Computed values

We ran GGA-PBE on the neutral Nᵢ defect in hexagonal ZrTiInC (P-6m2) (32 atoms per supercell, pure elements as reference) (remark: doubtful: it includes the strain energy of another functional's geometry) and found that its E_f is -0.07 eV.
When cubic ordered Sn₀.₁₂₅Si₀.₃₇₅Ge₀.₅ (P-43m) is calculated with LDA, the arithmetic mean of the Voigt and Reuss shear moduli is 53.47 GPa, the Hill Young's modulus E_H is 130.1 GPa, the alloy formation enthalpy from the F-43m parent compounds SiGe and SnGe is 32.82 meV per atom, the VRH Poisson's ratio is 0.217, the theoretical Vickers hardness (H_v, empirical model) is 8.074 GPa and the speed of sound (longitudinal, polycrystalline) is 5.646 km s⁻¹.
We ran r²SCAN on the (010) surface plane of delta-caesium lead iodide (Pnma) (film thickness 4.8 Å) and found that its IP is 6.23 eV. Experimentally, CsPbI3 (orthorhombic perovskite, Pnma) has an ionisation energy of 6.25 eV (film, UPS with fitted band onset).
When a (111) slab of elemental silver (with a thickness of about 9 Å) is calculated with GGA-PBE, the density of electronic states g(E) within roughly 0.2 eV on either side of the Fermi level is 0.301 states/eV per atom.